Cu3VS2Te2 (Cmm2) was studied in PET-MAD-S 1.6 (machine-learned potential), where its volume equals 23 Å^3/atom.
wolframite-type ScTaO₄ (P2/c) (-2% uniaxial strain parallel to [010]) was studied in HSE06, where its calculated energy band gap equals 5.8 eV.
Within HSE06, NbTi₃C₄ (Cmmm) is found to have a calculated energy band gap of 0.0 eV.
Within r²SCAN+SOC, BaCaZn₂Cd₂ (P3̄m1) is found to have a volume of 27 Å^3/atom.
Within HSEsol, Ni₂InSn (P6₃/mmc) is found to have a volume of 15 Å^3/atom.
ZnHfO₃ (R3c) was studied in HSE06, where its calculated energy band gap equals 5.3 eV.
WPd₃Cu₂ (P4/mmm) was studied in r²SCAN, where its N(E) within ~0.2 eV of EF equals 0.563 states/eV per atom, its unscreened plasma energy averaged over polarisation directions equals 5.449 eV, its free-carrier plasma energy in the ab plane equals 5.650 eV, its ωp ∥ c equals 5.024 eV, its mean ρ0 × λ over crystal directions equals 9.477 10⁻¹⁶ Ω m² and its ρλ perpendicular to the c-axis equals 8.946 10⁻¹⁶ Ω m².
Within r²SCAN, TiMn₂Ga (Fm3̄m) (+2.4% equibiaxial strain in (001)) (remark: doubtful) is found to have a net magnetic moment μ of 1.2 Bohr magnetons per atom.
Cu₂InAlSe₃S (P1) was studied in SevenNet-0 (machine-learned potential), where its heat of formation equals -0.6 eV per atom.
CsCl-type BaTe (-1% equibiaxial strain in (001)) was studied in vdW-DF-cx, where its volume equals 36 Å^3/atom. Experimentally, unstrained BaTe (Fm-3m) has a volume of 42.62 Å³/atom (diffraction).
Within SOGGA, HfCr₅Ga₂ (P4̄m2) is found to have a volume of 13 Å^3/atom.
Within optB88-vdW, Cs₂K₂Mg₄SbAs₃ (I4mm) (+1.5% equibiaxial strain in (001)) is found to have an energy relative to the unstrained structure of 2.112 meV atom⁻¹ and an average in-plane stress (σxx + σyy)/2 (tensile > 0) of 0.737 GPa.
GaAl2N3 (Immm) (at 6 GPa) was studied in r²SCAN, where its longest Al bond length in the first coordination shell equals 2.039 Å and its relative change in volume ΔV/V0 equals -2.127 %.
AlGa₂P₂Sb (Cm) (+1% equibiaxial strain in (100)) was studied in LDA, where its volume equals 23 Å^3/atom.
Cs₂Mg₂Si₂O₇ (P3̄1m) was studied in LAK, where its calculated energy band gap equals 5.4 eV.
Within PBEsol, Zr₅TaAu₂ (P4̄m2) is found to have a heat of formation of -0.3 eV per atom.
LaAu₂Al (R3̄m) was studied in PBEsol, where its elastic Debye temperature θD equals 192.9 K.
Within HSE06, Li₂InGaSeTe₃ (P1) (external pressure of 6 GPa) is found to have a calculated Eg (direct) of 1.344 eV.
ordered MgSe₀.₅Te₀.₅ (P3m1) (external pressure of 3 GPa) was studied in revPBE0, where its calculated energy band gap equals 3.5 eV.
Within r²SCAN, PdNiGe₂ (Pmc2₁) is found to have a resistivity ρ at 300 K of 15 micro-ohm cm.
Sr₂OIBr (Ima2) was studied in LDA (remark: doubtful: it includes the strain energy of another functional's geometry), where its E_mix (ref. Sr₂OI₂ and Sr₂OBr₂, both Ibam) equals 11.40 meV atom⁻¹.
Within HSE06, Ba₄Ge₃O₁₀ (I4/mmm) (-0.75% uniaxial strain parallel to [110]) is found to have a wavenumber of the lowest-lying optical phonon at the Brillouin zone centre (negative if imaginary) of 66.09 1/cm.
SrCu₃Si₂ (P6/mmm) (lattice fixed to that of SrPt₃Si₂) was studied in HSE06, where its N(E) within ~0.2 eV of EF equals 0.394 states/eV per atom.
MnGe₄S₂Se₃ (R3m) was studied in PET-OMat-S (machine-learned potential) (remark: not the ground state), where its wavenumber of the lowest-lying optical phonon at the Brillouin zone centre (negative if imaginary) equals 28.72 1/cm.